| Compound | Symmetry | System | experiment | Theory | Result |
|---|---|---|---|---|---|
| TiSnTe4 | I-4 | - | - | HSE06 hybrid DFT | calculated widest gap near the Fermi level 0.589 eV; calculated gap between filled and empty levels 0.589 eV |
| strontium orthovanadate | R3̄m, no. 166 | substitutional Ti impurity at the Sr site (10-fold site), substituted fraction x = 1/6 | undoped Sr3V2O8 (R-3m): band gap 3.45 eV (powder, 295 K, UV-visible diffuse reflectance) | r2SCAN meta-GGA | calculated widest gap near the Fermi level 2.495 eV; calculated gap between filled and empty levels 0.554 eV |
| Cd2SSe | Pm | In substituting for Cd (site 1 of 6), 1 in 12 | - | r2SCAN meta-GGA | calculated widest gap near the Fermi level 1.031 eV; calculated gap between filled and empty levels 0.000 eV |
| Ca₄Al₅NiO₁₃ | P4̄2c, no. 112 | intermediate defect pair | - | DD-RSH-CAM | calculated widest gap near the Fermi level 7.295 eV; calculated gap between filled and empty levels 7.295 eV; net spin moment of the cell 6 μB; largest spin moment on one atom 2.444 μB |
| MnGa2Se4 | I-4 | - | band gap 2.67 eV (defective chalcopyrite, single crystal, 0 K, temperature-dependent optical absorption) | vdW-DF-cx | calculated widest gap near the Fermi level 1.044 eV; calculated gap between filled and empty levels 1.044 eV |
| RbKPb2As2 | P3m1 | neutral As vacancy (site 1 of 2), 24-atom cell | - | MS1 | calculated widest gap near the Fermi level 0.253 eV; calculated gap between filled and empty levels 0.000 eV |
| YLuO₃ | Cm, no. 8 | substitutional Ti impurity at the Lu site (site 2 of 3), substituted fraction x = 1/6 | - | DD-r2SCANH | calculated widest gap near the Fermi level 4.000 eV; calculated gap between filled and empty levels 4.000 eV; net spin moment of the cell 1 μB; largest spin moment on one atom 0.781 μB |
| potassium iodate | R3c, no. 161 | - | KIO3 (P1): optical gap 4.02 eV (single crystal, 298 K, optical absorption edge) | HSE06 hybrid DFT | calculated widest gap near the Fermi level 4.273 eV; calculated gap between filled and empty levels 4.273 eV |
| MgCd₂Zn₄S₇ | Cm, no. 8 | substitutional As impurity at the S site (site 6 of 7), substituted fraction x = 1/14 | - | HSE06 hybrid DFT | calculated widest gap near the Fermi level 1.742 eV; calculated gap between filled and empty levels 0.000 eV |
| MgCd5STe5 | P3m1 | - | - | HSE06 hybrid DFT | calculated widest gap near the Fermi level 1.578 eV; calculated gap between filled and empty levels 1.578 eV |
| In2GaN3 | P31m | - | - | HSE06 hybrid DFT | calculated widest gap near the Fermi level 1.258 eV; calculated gap between filled and empty levels 1.258 eV |
| wolframite-type scandium niobate | - | - | band gap 4.8 eV (monoclinic wolframite-type, powder, UV-vis diffuse reflectance) | B3PW91 | calculated widest gap near the Fermi level 5.425 eV; calculated gap between filled and empty levels 5.425 eV |
| ordered GeS₀.₄Se₀.₄Te₀.₂ | Cm, no. 8 | neutral Ge vacancy (next to 1 S, 3 Se and 2 Te), 30-site supercell | - | HSE06 hybrid DFT | calculated widest gap near the Fermi level 0.480 eV; calculated gap between filled and empty levels 0.000 eV |
| ordered In₀.₅Ga₀.₅S₀.₅Se₀.₅ | C2/m, no. 12 | substitutional Pb impurity at the Ga site, substituted fraction x = 1/6 | - | HSE06+D3(BJ) | calculated widest gap near the Fermi level 0.531 eV; calculated gap between filled and empty levels 0.518 eV; net spin moment of the cell 1 μB; largest spin moment on one atom 0.191 μB |
| K₂TlInO₄ | P2/m, no. 10 | - | - | HSE06 hybrid DFT | calculated widest gap near the Fermi level 2.552 eV; calculated gap between filled and empty levels 2.552 eV |
| orthorhombic perovskite yttrium indium oxide | - | - | YInO3 (P63cm): band gap 3.8 eV (powder, diffuse reflectance edge) | HSE03 | calculated widest gap near the Fermi level 4.055 eV; calculated gap between filled and empty levels 4.055 eV |